DFT results

Task: estimate the SevenNet-0 (machine-learned potential) result for ZrAu3 (Pmmn).
Answer: compression modulus 133 GPa

Q: What does PET-MAD-S 1.6 (machine-learned potential) give for HfCdMg<sub>2</sub> (P4/mmm)?
A: The compression modulus is 67 GPa.

Task: estimate the GGA-PBEsol result for ZrCo2Al (Fm-3m).
Answer: compression modulus 177 GPa

Q: What does MACE-MPA-0 (machine-learned potential) give for BaBi2O6 (P-31m)?
A: The compression modulus is 61 GPa.

Q: What does GGA-PBEsol give for YbAg<sub>2</sub>P<sub>2</sub> (P-3m1) (lattice fixed to that of YbZn<sub>2</sub>P<sub>2</sub>)?
A: The compression modulus is 111 GPa.

Task: estimate the PET-OMat-S (machine-learned potential) result for Nb<sub>6</sub>Ga<sub>2</sub>C (I4/mmm).
Answer: compression modulus 170 GPa

Task: estimate the r²SCAN result for CoCs5SeO2 (P4/mmm).
Answer: compression modulus 21 GPa

Task: estimate the SevenNet-0 (machine-learned potential) result for BaPt<sub>3</sub>Si (P4/nmm).
Answer: compression modulus 101 GPa

Q: What does MACE-MPA-0 (machine-learned potential) give for AuAlO<sub>2</sub> (Pna2<sub>1</sub>)?
A: The compression modulus is 103 GPa.

Task: estimate the SevenNet-l3i5 (machine-learned potential) result for ordered Cd<sub>0.875</sub>Hg<sub>0.125</sub>S<sub>0.875</sub>Se<sub>0.125</sub> (R3m).
Answer: compression modulus 52 GPa

When HgF2 (Fm-3m) is measured, the bulk modulus is 94.4 GPa (powder, high-pressure X-ray diffraction).
Q: What does GGA-PBEsol give for HgF<sub>2</sub> (Pnma)?
A: The compression modulus is 70 GPa.

Task: estimate the MACE-MPA-0 (machine-learned potential) result for Cu2CoSiSe4 (Pmn21) (remark: not the ground state).
Answer: compression modulus 62 GPa